Calculated properties

germanium tetrahydride (GeH₄) (No. 217), under 1 GPa / r2SCAN+D3(BJ) / theoretical energy gap: 6.74 eV
cristobalite-type germanium oxide (No. 92) / PET-OMat-S (machine-learned potential) / elastic modulus C44: 42.73 GPa / ν (Hill average): 0.055 / longitudinal acoustic velocity (polycrystalline average): 3.706 km s⁻¹ / speed of sound (shear waves, polycrystal): 2.544 km s⁻¹ / Debye temperature (elastic): 329.1 K [experimental value: GeO2 (amorphous): Poisson's ratio 0.192; GeO2 (rutile, P42/mnm): longitudinal speed of sound 8.56 km/s (293 K, Hill average of single-crystal elastic constants, ultrasonic pulse), transverse speed of sound 4.9 km/s (298 K); GeO2 (tetragonal, P42/mnm): Debye temperature 870 K]
HfFe2 (Fd-3m), spins up-up-down-down / LDA / net magnetic moment μ: 0.00 μB/atom [experimental value: HfFe2 (MgCu2 type, Fd-3m): saturation moment per atom 0.973 μB]
PbSn₄Se₅ (No. 87), ε_[100] = -1.2%, uniaxial / HSE06 / theoretical energy gap: 0.00 eV
Ba2CdO3 (Pnma) / HSE06 / theoretical energy gap: 3.25 eV
Bi₂SnTi₆ (No. 189) / AM05 / theoretical energy gap: 0.00 eV
Co2NbGe2 (P4/mbm) / MS1 (remark: doubtful) / density of states within about 0.2 eV of the Fermi energy: 0.748 states/eV per atom
In₅Ti₄Sc (No. 123) / MS0 (remark: doubtful: it includes the strain energy of another functional's geometry) / E_form: -0.34 eV atom⁻¹
manganese molybdate (MnMoO₄) (No. 125) / vdW-DF2 (remark: not the ground state) / max. atomic spin moment ms: 4.462 μB
HgZn4Te5 (R3m), +2% uniaxial strain along [0001] / r²SCAN / unit-cell edge length a: 4.361 angstrom / lattice parameter c: 54.97 angstrom / ρ: 6.053 g/cc / mean distance to the closest neighbouring atom: 2.682 angstrom / d_min(Te–first shell): 2.659 angstrom / first-shell Te bond distance (max.): 2.826 angstrom
PdNiCo₂ (No. 129) / r²SCAN / density of states within about 0.2 eV of the Fermi energy: 0.759 states/eV per atom / electron spin polarization in an energy window around EF: -60.79 % / max. atomic spin moment ms: 2.098 μB / orbital part of the moment on the most strongly magnetic element: 0.097 μB
ScAgSe₂ (No. 156), using the AgAlSe₂ cell parameters / HSE06 / conduction-band effective mass: 0.61 mₑ
NaBeSb (P4/nmm) / SevenNet-0 (machine-learned potential) (remark: without LO-TO splitting) / top zone-centre optical mode: 367 1/cm
Au5Ga3 (P4/mmm) / PBEsol+D3 / density of states within about 0.2 eV of the Fermi energy: 0.313 states/eV per atom
Zr₇HfB₄N₄ (No. 8) / OFR2 (remark: doubtful: it includes the strain energy of another functional's geometry) / E_form: -1.38 eV atom⁻¹
aluminum monoselenide (AlSe), two-dimensional (2D) nanosheet / LDA / E_vac − E_VBM: 6.07 eV
NbTaCrN₃ (No. 156) / PBEsol / density of states within about 0.2 eV of the Fermi energy: 0.396 states/eV per atom / electron spin polarization in an energy window around EF: -17.35 % / max. atomic spin moment ms: 2.120 μB
RuCoAg2Al6 (P3m1), -1.2% biaxial strain in the (10-10) plane / r2SCAN+rVV10+SOC / density of states within about 0.2 eV of the Fermi energy: 0.336 states/eV per atom / E_strain: 3.755 meV per atom / ⟨σ∥⟩ (tension positive): -3.192 GPa
Pt₅NiRh₄ (No. 156) / PBEsol / volume: 14.1 Å³ per atom
SnCdPb₆Se₈ (No. 10), ε_[100] = -1%, uniaxial / HSE06 / first-shell Se bond distance (max.): 3.165 angstrom / mean transverse normal strain: 0.321 %
Ru5CoNi2 (I4/mmm), at 4 GPa / PBEsol+DMFT / largest lasting magnetic moment of any d shell in the paramagnetic regime: 0.938 μB / max. d-shell μ_inst: 1.683 μB / mass enhancement factor: 1.803
ZnSnEu₃Te₅ (No. 160), under 0.5 GPa / HSE06 / net magnetic moment μ: 2.10 μB/atom
BiLiO₂ (No. 129) / LDA / volume: 13.3 Å³ per atom [experimental value: BiLiO2 (Ibam): volume 14.51 Å³/atom (diffraction)]
PbMn₃Ge₂ (No. 191) / HSE03 / net magnetic moment μ: 1.50 μB/atom